First-principles data

At the PET-OMat-S (machine-learned potential) level, cubic tungsten(VI) oxide (biaxially strained by -1% in the (001) plane) shows a min. optical phonon freq. at Γ (imag. as negative) of -61.79 cm-1.

At the DFT (PBE) level, Heusler MnNi2Ge shows a min. optical phonon freq. at Γ (imag. as negative) of 131.2 cm-1.

According to DFT (PBEsol), a 2D sheet of NbSeSBr2 has a unit-cell edge length a of 6.538 Å, a b of 11.42 Å, a mean nearest-neighbor separation of 2.442 Å and a vertical distance between the top and bottom atoms of 4.342 Å.

According to LDA+U, vanadium diiodide [P-3m1, #164] has an atomic volume of 30.7 A^3/atom.

At the DFT (PBE) level, HgZnSeTe [R3m, #160] shows an atomic volume of 30.0 A^3/atom.

At the hybrid DFT (HSE06) level, HfV2TiO8 (hafnium vanadium titanium oxide) [Pm, #6] (under an applied pressure of 8 GPa) shows a maximum spin magnetic moment on a single atom of 1.021 μB.

At the DFT (r2SCAN) level, La3Ti2AlO9 [P4/mmm] (+2% biaxial strain in the (100) plane) shows a lattice parameter c of 11.90 Å, a ρ of 6.264 g/cc, a mean nearest-neighbor separation of 2.091 Å, a smallest first-neighbour distance of oxygen of 1.882 Å, a maximum first-shell bond length around oxygen of 2.071 Å and a strain along the (100) plane normal of -1.278 %.

According to GFN1-xTB (tight binding), ordered MoSe0.5S1.5 [P3m1, #156] (biaxially strained by +0.8% in the (0001) plane) (remark: doubtful: it relaxed to a cell whose proportions differ from the given one's by over 8%) has an orientationally averaged effective hole mass (harmonic average) of 1.208 m0, a strain energy per atom of 1.289 meV/atom and an average in-plane stress (σ_xx + σ_yy)/2 (tensile > 0) of 1.383 GPa.

According to MACE-MPA-0 (machine-learned potential), Co4TiZrSi4 (cobalt titanium zirconium silicide) [C2/m, #12] has a Hill shear modulus of 96.47 GPa, an aggregate Young's modulus Y (VRH) of 247.1 GPa, a polycrystalline Poisson's ratio ν (Hill average) of 0.281, a longitudinal acoustic velocity (polycrystalline average) of 7.206 km s⁻¹, a transverse wave speed c_T in a polycrystalline solid of 3.978 km s⁻¹ and a Debye temperature from elastic constants of 557.4 K.

According to MACE-MPA-0+D3(BJ) (machine-learned potential), ordered Sc0.25In0.75N [Pm-3m, #221] (biaxially strained by -3% in the (001) plane) has an atomic volume of 12.0 A^3/atom.

According to PET-OMAD-S (machine-learned potential), w-boron nitride (biaxially strained by -0.8% in the (11-20) plane) has a strain energy per atom of 2.356 meV/atom and an average in-plane stress (σ_xx + σ_yy)/2 (tensile > 0) of -8.124 GPa.

Experiment gives InTe (Fm-3m) a volume of 29.22 Å³/atom (diffraction). According to DFT (PBE), rock-salt indium monotelluride has an atomic volume of 31.1 A^3/atom.

According to DFT (PBEsol), calcio-olivine (C2S) has an orientationally averaged effective hole mass (harmonic average) of 3.556 m0.

According to PET-OMat-S (machine-learned potential), PbGe4Se2Te3 [I4mm, #107] (remark: without LO-TO splitting) has a highest-frequency Γ mode without LO–TO splitting of 200 cm-1.

According to AM05, palladium (ε_biax = -3% in the (001) plane, all other strains zero) has a DOS near E_F (about ±0.2 eV) of 2.031 states/eV per atom and a mean carrier speed at the Fermi energy of 3.096 10⁵ m/s.

According to SevenNet-0 (machine-learned potential), ordered GaP0.5Sb0.5 [Pmm2, #25] has a formation energy from the elements of -0.23 eV per atom.

According to DFT (PBEsol), ZrSn3O8 (zirconium tin oxide) [Fmm2, #42] (under an applied pressure of 3 GPa) has a calculated E_g^dir of 2.901 eV.

At the DFT (r2SCAN) level, SnSi4C5 [Imm2] shows a calculated E_g of 1.22 eV.

At the PW91 level, a 2D sheet of ordered WSe1.5S0.5 (remark: doubtful) shows an EA of 3.87 eV.

At the GFN1-xTB (tight binding) level, Ti8CN3 [C222, #21] (biaxially strained by +2.4% in the (001) plane) shows an atomic volume of 12.6 A^3/atom.

According to DFT-LDA, FeZn13 [C2/m] (+1% biaxial strain in the (001) plane) has a DOS near E_F (about ±0.4 eV) of 0.309 states/eV per atom, a spin polarization near the Fermi level of -9.90 % and a maximum spin magnetic moment on a single atom of 0.586 μB.

According to DFT (PBEsol), Sr2ZrSnO6 (strontium zirconium tin oxide) [I4/m, #87] has a min. optical phonon freq. at Γ (imag. as negative) of -79.59 cm-1, a mean clamped-ion dielectric constant of 4.367, a long-wavelength refractive index n_∞ averaged over polarisation directions of 2.090 and a linear birefringence (e-ray index minus o-ray index) of 0.033.

According to DFT (PBE), Pb2SnS2Te [Immm] (-4.5% biaxial strain in the (001) plane) has an atomic volume of 27.2 A^3/atom.

According to GFN1-xTB (tight binding), ordered Ge0.375Si0.625 [Pmm2, #25] (biaxially strained by +3% in the (001) plane) (remark: without LO-TO splitting) has a highest-frequency Γ mode without LO–TO splitting of 406 cm-1.